According to DFT (PBEsol), CuMnAs [Pmm2] (biaxially strained by +1% in the (001) plane) has a unit cell dimension a of 3.661 Å, a unit cell dimension b of 3.780 Å, a c-axis lattice parameter of 6.006 Å, a crystallographic density Dx of 7.729 g/cm3, a ⟨dNN⟩ of 2.442 Å and a min. As–1NN distance of 2.417 Å.
According to DFT (PBE), FeSi-type RuSi [P213] (biaxially strained by -0.75% in the (110) plane) has a computed bandgap of 0.20 eV. In the lab, unstrained RuSi (P213) shows a band gap of 0.31 eV (activated resistivity).
At the PET-OMat-S (machine-learned potential) level, CdZnW2O8 [P2] (biaxially strained by +3% in the (100) plane) shows a strain energy of 13.12 meV per atom and an average in-plane stress (tensile positive) of 5.528 GPa.
According to revPBE, CoNi2Si6 [Cmcm] (remark: doubtful: it includes the strain energy of another functional's geometry) has a total energy with respect to the I4/mmm-ordered phase of -2.248 meV per atom.
At the DFT (PBEsol) level, B5N2P3 [Imm2] shows an electron effective mass of 0.33 m_0.
According to PET-OMat-S (machine-learned potential), TaCrC2 [P4/mmm] (at 5 GPa) has a cell volume per atom of 10.1 Å^3/atom.
According to DFT (PBEsol), CuCrSnS4 [Imma] has a unit cell dimension a of 6.998 Å, a unit cell dimension b of 7.245 Å, a c-axis lattice parameter of 10.11 Å, a crystallographic density Dx of 4.696 g/cm3, a ⟨dNN⟩ of 2.331 Å and a min. Cr–1NN distance of 2.366 Å. When CuCrSnS4 (cubic, Fd-3m) is measured, the density is 4.51 g/cm³.
At the rVV10 level, Ca2SnGeF8 [P4mm] (pressurized to 4 GPa) shows a cell volume per atom of 13.2 Å^3/atom.
According to DFT (PBE), ZrAgGe [I4/mmm] has a density of electronic states g(E) within roughly 0.2 eV on either side of the Fermi level of 0.283 states/eV per atom.
At the PBE0 level, BaSrTi2O6 [Imm2] (biaxially strained by +1.5% in the (001) plane) shows a computed minimum direct band gap of 4.194 eV. When BaSrTi2O6 (alloy, Pm-3m) is measured, the smallest direct gap is 3.96 eV (film, optical transmittance).
At the DFT (r2SCAN) level, Ti2NbTa2C5 [R3m] (pressurized to 3 GPa) shows a cell volume per atom of 10.7 Å^3/atom.
At the DFT (PBEsol) level, Ti3Fe5 [Im-3m] (biaxially strained by -3% in the (001) plane) shows a crystallographic density Dx of 7.533 g/cm3, a ⟨dNN⟩ of 2.475 Å, a min. Fe–1NN distance of 2.475 Å, a maximum first-shell Fe–neighbour separation r_max of 2.475 Å and a strain along the (001) plane normal of 2.829 %.
According to Stillinger-Weber (force field), 8H-ZnS [P63mc] (+1.5% strain along [0001], no Poisson relaxation) has a strain energy of 1.440 meV per atom and a uniaxial normal stress (compression negative) of 1.504 GPa.
According to GFN1-xTB (tight binding), face-centered cubic Ag has a polycrystalline P-wave velocity of 3.876 km s⁻¹, a transverse wave speed cT in a polycrystalline solid of 1.525 km s⁻¹ and a Debye temperature from elastic wave velocities of 193.2 K. As measured, Ag (Fm-3m) has a longitudinal speed of sound of 3.65 km/s (polycrystal, 295 K), a transverse speed of sound of 1.61 km/s (isotropic) and a Debye temperature of 210 K (calorimetric, from specific heat at very low temperatures).
At the SevenNet-l3i5 (machine-learned potential) level, GeSi3O8 [Pmm2] shows a formation energy from the elements of -2.34 eV atom⁻¹.
According to PBE+D3(BJ), a two-dimensional crystal of PbAsSe has a computed minimum direct band gap of 0.940 eV.